We ran HSE on Rb2YF5 (Pnma, no. 62) and found that its theoretical smallest direct band-gap energy Eg,dir is 8.94 eV. When BaSr2Be4Si4B4O21 (Pmn2_1, no. 31) is calculated with HSE, the theoretical smallest direct band-gap energy Eg,dir is 8.30 eV. When HgCd4Te5 (R3m, no. 160) is calculated with HSE, the theoretical smallest direct band-gap energy Eg,dir is 1.03 eV and the bandgap calculated with spin–orbit coupling (SOC) is 0.73 eV. When HgCd4Te5 (alloy, F-43m) is measured, the band gap is 1.05 eV (300 K, optical transmission). When SrFe2O4 (Pnma) is calculated with HSE, the theoretical smallest direct band-gap energy Eg,dir is 2.91 eV.